Computed values

We ran GGA-PBEsol on the CsCl-type iron monoaluminide (110) surface (film thickness 6.0 Å) and found that its vacuum work function is 4.84 eV.
When ordered LiBa$_{0.5}$Ca$_{0.5}$H$_3$ (space group Fm$\bar{3}$m) is calculated with GGA-PBEsol, the formation energy is -0.53 eV per atom.
We ran GGA-PBEsol on In3Al2As5 (space group Imm2) and found that its a is 4.184 Å, its lattice constant b is 20.93 Å, its c lattice constant is 5.904 Å, its calculated density is 4.966 g/cm^3, its average nearest-neighbor distance is 2.519 Å and its separation of the closest pair of atoms is 2.455 Å.
We ran r²SCAN on actinium oxybromide (AcOBr) (space group P4/nmm) and found that its mean atomic volume is 23.5 A^3/atom. Experiment gives it a volume of 22.62 Å³/atom (diffraction).
When a $\mathrm{V_{O}}^{0}$ center in sodium antimonite (NaSbO$_2$) (space group C2/c) (32-atom supercell, referenced to the pure elements) is calculated with LAK (remark: doubtful: it includes the strain energy of another functional's geometry), the defect formation enthalpy ΔH$_f$ is 4.15 eV.
When the (110) surface of In2PAs (space group I-42d) (8.5 Å film) is calculated with PET-OMAD-S (machine-learned potential), the E$_{surf}$ is 0.60 J/m².
When the GeSi$_3$C$_3$Sn (11$\bar{2}$0) surface (space group P3m1) (film thickness 8.5 Å) is calculated with GGA-PBE, the ionization energy is 4.43 eV.
When a $\mathrm{V_{Ru}}^{0}$ center in RuNiGe$_4$ (space group R$\bar{3}$m) (24-atom supercell, referenced to the pure elements) is calculated with PET-OMat-S (machine-learned potential), the defect formation enthalpy ΔH$_f$ is 0.95 eV.